Calculated properties

HSE06 run on cubic perovskite GeTiO3 finished: calculated band gap = 3.17 eV
PBEsol run on TiV2NbO8 in Pm finished: volume = 16.4 Å³ per atom
PBE+D3(BJ) run on VBrCl in Cm, 0.5 GPa finished: net moment = 0.00 μB per atom
PBEsol run on CsCoCl3 in P6_3/mmc (remark: doubtful: it includes the strain energy of another functional's geometry) finished: energy of formation = -1.23 eV per atom
PBE+D3(BJ) run on TaSn2S3Se3 in P3m1 finished: density of states within about 0.2 eV of the Fermi level = 0.244 states/eV per atom
PBE run on CaMg4Co in Cmmm finished: net moment = 0.08 μB per atom
PBE run on MnFe2Co9 in P4/mmm finished: density of states within about 0.4 eV of the Fermi level = 1.295 states/eV per atom, spin polarisation near the Fermi level = -34.75 %, largest spin moment on one atom = 2.588 μB
PBE+D3(BJ) run on BaZrTe6 in Amm2, +3% equibiaxial strain in (001), other strain components zero finished: mean distance to the nearest neighbour = 3.139 Å, shortest distance from Zr to its first shell of neighbours = 2.934 Å, longest distance from Zr to its first shell of neighbours = 3.274 Å
PBE run on NaBiTi2O6 in C2/m, (100)-plane biaxial strain: +2% finished: calculated smallest direct gap = 2.878 eV [experiment: unstrained Bi0.5Na0.5TiO3 (rhombohedral perovskite, R3c): band gap 3.3 eV]
r2SCAN run on Hg5SeTe4 in R3m finished: energy of formation = -0.19 eV per atom
MACE-MPA-0 (machine-learned potential) run on MgCuZnO3 in P3m1, lattice fixed to that of MgCdZnO3 finished: elastic constant C44 = 31.09 GPa
SevenNet-0 (machine-learned potential) run on 2H-GaP finished: volume = 20.9 Å³ per atom [experiment: GaP (F-43m): volume 20.24 Å³/atom (diffraction)]
PBE+D3(BJ) run on ordered AsSbS1.5Te1.5 in C2/m finished: density = 5.676 g/cm³, mean distance to the nearest neighbour = 2.653 Å, lattice constant a = 18.63 Å, lattice constant b = 3.981 Å, lattice constant c = 6.931 Å, β of the conventional cell = 96.88 °
PET-OMat-S (machine-learned potential) run on Mg3S2Se in P3m1 finished: energy of formation = -1.35 eV per atom
PBEsol run on Ba2LaTaO6 in C2/m, (001)-plane biaxial strain: -2% finished: energy relative to the unstrained cell = 7.233 meV/atom, mean in-plane stress, positive in tension = -3.591 GPa
revTPSS run on Na3SbSe4 in I-43m, lattice fixed to that of Na3SbS4 finished: calculated smallest direct gap = 1.073 eV
PBE run on B2 LuAg finished: elastic constant C44 = 39.30 GPa, Poisson's ratio (Hill average) = 0.314, longitudinal speed of sound in a polycrystal = 3.335 km/s, transverse speed of sound in a polycrystal = 1.737 km/s, elastic Debye temperature = 204.6 K
PET-MAD-S 1.6 (machine-learned potential) run on InY6Li in P-6m2 finished: elastic constant C44 = 15.16 GPa
PBE run on ordered Sn0.5Si0.5O2 in P2, (100)-plane biaxial strain: -0.8% finished: energy relative to the unstrained cell = 0.569 meV/atom, mean in-plane stress, positive in tension = -0.483 GPa
LDA run on TaAsI in P-6m2 finished: lowest optical phonon at the zone centre (negative if imaginary) = 38.06 cm⁻¹
rev-vdW-DF2 run on HfSSe in P3m1 finished: density = 6.851 g/cm³, mean distance to the nearest neighbour = 2.587 Å, lattice constant a = 3.673 Å, lattice constant c = 6.005 Å, mean distance from the Hf site to its 6 nearest neighbours = 2.609 Å
MACE-MPA-0 (machine-learned potential) run on ordered In0.5Al0.5As0.875Sb0.125 in Pm finished: shear modulus (Hill average) = 25.03 GPa, Young's modulus (Hill average) = 65.88 GPa
LDA run on Al4C2Sn in R3m finished: volume = 15.1 Å³ per atom
PET-OMat-S (machine-learned potential) run on Co2RuPd2Si5 in P4mm finished: volume = 12.5 Å³ per atom